Au5Sb [R32, #155], +0.8% biaxial strain in the (0001) plane; PBEsol; lattice constant a: 5.226 Å; ρ: 16.80 g/cm³; average nearest-neighbour interatomic distance: 2.870 Å; minimum first-shell distance around Sb: 2.915 Å; maximum distance from Sb to its first-shell neighbors: 3.018 Å; strain perpendicular to the (0001) plane: -1.045 %
cubic thallous iodide [Pm-3m, #221]; PBEsol; computed minimum direct band gap: 1.754 eV [measured: TlI (Cmcm): band gap = 2.8 eV]
Au2PdSn3 [R-3c]; SevenNet-0 (machine-learned potential); volume per atom: 22.8 Å3/atom
CsCl-type MnZn; PBEsol; volume per atom: 12.9 Å3/atom [measured: volume = 14.47 Å³/atom (diffraction)]